{"compound": "Ba₂CuPdGe₆", "space_group": "Amm2", "method": "DFT-HSE06", "formation enthalpy [eV/atom]": -0.49}
{"compound": "Ba3PbZr2O9", "space_group": "P-3m1", "method": "DFT-PBEsol", "softest optical mode frequency at q = 0 (negative if unstable) [cm^-1]": 30.34, "average high-frequency dielectric constant": 5.091, "directionally averaged long-wavelength refractive index": 2.256, "refractive index difference ne − no": -0.003}
{"compound": "HfTaW", "space_group": "Imma", "method": "DFT-HSE06", "formation enthalpy [eV/atom]": -0.05}
{"compound": "Al₃P₂As", "space_group": "Imm2", "method": "DFT-PBEsol", "longitudinal sound velocity vl (polycrystalline) [km s⁻¹]": 7.024, "isotropic aggregate VS [km s⁻¹]": 3.920, "ΘD (elastic) [K]": 469.1}
{"compound": "Fr₂CuAgO₄", "space_group": "Amm2", "system": "+3% uniaxial deformation along [100]", "method": "DFT-r2SCAN", "remark": "without LO-TO splitting", "highest-frequency Γ mode without LO–TO splitting [cm^-1]": 616}
{"compound": "BaSrAgBi", "space_group": "F4̄3m", "method": "DFT-HSE06", "computed minimum direct band gap [eV]": 0.674}
{"compound": "SrCoF₆", "space_group": "R3̄m", "method": "DFT-PBEsol", "remark": "doubtful", "formation enthalpy [eV/atom]": -2.55}
{"compound": "Cd₂Si₂P₃Sb", "space_group": "C2", "method": "DFT (LDA)", "formation enthalpy [eV/atom]": -0.10}
{"compound": "Hf₂TiS₆", "space_group": "P3̄m1", "system": "-2% (0001) biaxial strain", "method": "HSE06+D3", "computed band gap [eV]": 1.06}
{"compound": "Ta₂Mo₄CrWN₄", "space_group": "I4mm", "method": "SevenNet-l3i5 (machine-learned potential)", "ΘD (elastic) [K]": 387.0}
{"compound": "NaH2N", "space_group": "Pmmn", "method": "DFT-HSE06", "remark": "doubtful: it includes the strain energy of another functional's geometry", "formation enthalpy [eV/atom]": -0.35, "measured": "NaH2N (Fddd): formation enthalpy = -123.8 kJ/mol (298.15 K)"}
{"compound": "Ba₃SrAu₂O₄I₂", "space_group": "Cm", "method": "DFT-PBEsol", "average high-frequency dielectric constant": 4.241, "directionally averaged long-wavelength refractive index": 2.059}
{"compound": "R-Nb₂O₅", "system": "-3% uniaxial deformation along [001]", "method": "SG4", "average high-frequency dielectric constant": 5.584, "directionally averaged long-wavelength refractive index": 2.363, "measured": "unstrained Nb2O5 (B, C2/c): refractive index = 2.64 (at 632.8 nm)"}
{"compound": "cubic perovskite CsCdCl₃", "method": "WC", "mean atomic volume [A^3/atom]": 28.1, "measured": "volume = 28.12 Å³/atom (diffraction)"}
{"compound": "In₂Al₂PBi₃", "space_group": "R3m", "method": "DFT-HSE06", "remark": "doubtful: it includes the strain energy of another functional's geometry", "formation enthalpy [eV/atom]": -0.07}
{"compound": "wurtzite BeS", "space_group": "P63mc", "method": "DFT (LDA)", "computed band gap [eV]": 3.48, "measured": "BeS (F-43m): band gap = 5.5 eV"}
{"compound": "Bi2STeCl2", "space_group": "P3m1", "method": "r²SCAN+D3(BJ)", "directionally averaged hole effective mass (harmonic mean) [mₑ]": 1.542}
{"compound": "SrZn₂AlSi", "space_group": "Imm2", "system": "with the lattice vectors of CaZn₂AlSi", "method": "optB86b-vdW", "average DOS within approximately ±0.2 eV of the Fermi level [states/eV per atom]": 0.199}
{"compound": "TiAgAl", "space_group": "P63/mmc", "system": "on the lattice of TiPdAl", "method": "DFT-PBEsol", "average DOS within approximately ±0.2 eV of the Fermi level [states/eV per atom]": 0.815}
{"compound": "MgCd₂Zn₃S₆", "space_group": "P3m1", "method": "PBEsol+D3(BJ)", "formation enthalpy [eV/atom]": -0.84}
{"compound": "CdZnPb₂As₄", "space_group": "I4̄", "method": "DFT-HSE06", "mean atomic volume [A^3/atom]": 28.3}
{"compound": "HfMoGe", "space_group": "Pnma", "system": "(100) plane strained biaxially by +4.5%, remaining dimensions unchanged", "method": "SevenNet-l3i5 (machine-learned potential)", "remark": "without LO-TO splitting", "highest-frequency Γ mode without LO–TO splitting [cm^-1]": 229}
{"compound": "SrSnN₂", "space_group": "I4̄2d", "method": "DFT-HSE06", "softest optical mode frequency at q = 0 (negative if unstable) [cm^-1]": 110.1}
{"compound": "Pt₂CuAl", "space_group": "Pmmm", "method": "DFT-r2SCAN", "mean atomic volume [A^3/atom]": 13.7}
{"compound": "HfTiCu", "space_group": "P4/nmm", "method": "r²SCAN+SOC", "mean atomic volume [A^3/atom]": 16.8}
{"compound": "Ca₂SnGeS₄", "space_group": "P2/m", "method": "DFT (LDA)", "remark": "doubtful: it includes the strain energy of another functional's geometry", "formation enthalpy [eV/atom]": -1.31}
{"compound": "NiHgF₆", "space_group": "R3̄", "method": "DFT-PBEsol", "formation enthalpy [eV/atom]": -1.45}
{"compound": "BaSr₄N₂Se₂", "space_group": "C2/m", "method": "MACE-MPA-0 (machine-learned potential)", "Hill shear modulus [GPa]": 20.97, "Young's modulus (Voigt–Reuss–Hill average) [GPa]": 54.11, "isotropic Poisson ratio (VRH)": 0.290, "longitudinal sound velocity vl (polycrystalline) [km s⁻¹]": 4.011, "isotropic aggregate VS [km s⁻¹]": 2.180, "ΘD (elastic) [K]": 238.0}
{"compound": "TlMgYCl₆", "space_group": "P312", "method": "PET-OMat-S (machine-learned potential)", "remark": "without LO-TO splitting", "highest-frequency Γ mode without LO–TO splitting [cm^-1]": 278}
{"compound": "RbCuSe", "space_group": "P6₃/mmc", "method": "DFT-r2SCAN", "formation enthalpy [eV/atom]": -0.79}
{"compound": "Pb₃HgS₂Te₂", "space_group": "P3m1", "method": "DFT-PBEsol", "remark": "without LO-TO splitting", "highest-frequency Γ mode without LO–TO splitting [cm^-1]": 221}
{"compound": "CaAgZnAl₂", "space_group": "Imm2", "method": "PET-MAD-S 1.6 (machine-learned potential)", "softest optical mode frequency at q = 0 (negative if unstable) [cm^-1]": 88.72}